{"formula": "baddeleyite titanium dioxide", "experiment": "volume = 8.68 Å³/atom (diffraction)", "xc": "MACE-MPA-0 (machine-learned potential)", "V/N [Å3/atom]": 10.0}
{"formula": "monoclinic indium gallium aluminum selenide (In₂GaAlSe₆)", "sg": "C2/c", "xc": "hybrid DFT (HSE06)", "V/N [Å3/atom]": 26.9}
{"formula": "ZnIn2SiN4", "sg": "I-42m", "xc": "hybrid DFT (HSE06)", "V/N [Å3/atom]": 12.7}
{"formula": "tetragonal potassium gold selenide (KAuSe₂)", "sg": "P4/mbm", "experiment": "volume = 27.16 Å³/atom (diffraction)", "xc": "DFT (r2SCAN)", "V/N [Å3/atom]": 27.9}